| formula | space group | case | functional | remark | ω_max(Γ) [cm^-1] | experimental value |
|---|---|---|---|---|---|---|
| Zn2HgAsI3 | Pm | +0.8% biaxial strain in the (010) plane | DFT (PBEsol) | without LO-TO splitting | 255 | - |
| HfNbPd intermetallic | P4/nmm | - | PET-OMat-S (machine-learned potential) | without LO-TO splitting | 206 | - |
| BaMgAl3 | I-4m2 | - | hybrid DFT (HSE06) | without LO-TO splitting | 316 | - |
| GaBP₂ | P4̄m2 | -1% uniaxial strain along [001] | DFT (PBEsol) | without LO-TO splitting | 678 | - |
| zirconium manganese oxide Zr₃MnO | Pm3̄m | - | MACE-MPA-0 (machine-learned potential) | without LO-TO splitting | 377 | - |
| wurtzite boron nitride | - | +1.5% shear strain between [11-20] and [1-100] | DFT (PBEsol) | without LO-TO splitting | 1117 | unstrained BN (hexagonal, AA' stacking, P63/mmc): highest zone-centre phonon = 1366 cm⁻¹ (Raman spectroscopy) |
| hafnium rhodium zinc silicide HfRh₄Zn₂Si | P4/mmm | - | PET-MAD-S 1.6 (machine-learned potential) | without LO-TO splitting | 290 | - |
| rubidium cadmium bismuth iodide RbCdBiI₆ | P312 | at 4.5 GPa | DFT (PBEsol) | without LO-TO splitting | 152 | - |
| sodium dysprosium sulfide NaDyS₂ | R3̄m | - | DFT (PBEsol) | without LO-TO splitting | 265 | - |
| BaSrBeAs2 | Cmc21 | - | DFT (PBEsol) | without LO-TO splitting | 503 | - |
| MoPt3 | R-3m | - | EAM (force field) | without LO-TO splitting | 181 | - |
| titanium monoaluminide | Fd3̄m | - | DFT (PBEsol) | without LO-TO splitting | 300 | - |